{"compound": "orthorhombic perovskite barium titanium oxide", "method": "PBE", "calculated smallest direct gap [eV]": 2.901, "measured": "BaTiO3 (P4mm): smallest direct gap = 3.05 eV (298 K, optical absorption)"}
{"compound": "CsRbSnI6", "space_group": "F-43m", "method": "PBEsol", "lattice parameter a [Å]": 11.51, "volumetric mass density [g/cc]": 4.784, "average distance from each atom to its closest neighbor [Å]": 3.136, "minimum first-shell coordination distance d_min of I [Å]": 2.869, "longest center-to-vertex distance in the I coordination polyhedron [Å]": 2.869}
{"compound": "In2Sb2SeTe5", "space_group": "Cm", "method": "PBE+D3(BJ)", "mean atomic volume [Å3/atom]": 29.9}
{"compound": "Co2CuIn", "space_group": "P3m1", "system": "on the lattice of Co2CuAl", "method": "PW91", "total magnetic moment per atom [μB/atom]": 0.75}
{"compound": "Cd5S4Te", "space_group": "I-4m2", "method": "PBEsol", "electron effective mass m* [m0]": 0.08}
{"compound": "zinc-blende ScN", "space_group": "F-43m", "method": "PBEsol", "mean atomic volume [Å3/atom]": 14.2, "measured": "ScN (Fm-3m): volume = 10.94 Å³/atom (diffraction)"}
{"compound": "PbCdSeTe", "space_group": "Amm2", "method": "SevenNet-l3i5 (machine-learned potential)", "mean atomic volume [Å3/atom]": 30.8}
{"compound": "Lu2Sc2Si3", "space_group": "P-6m2", "system": "at 6 GPa", "method": "PW91", "near-Fermi-level density of states (DOS, window half-width ≈ 0.2 eV) [states/eV per atom]": 0.656}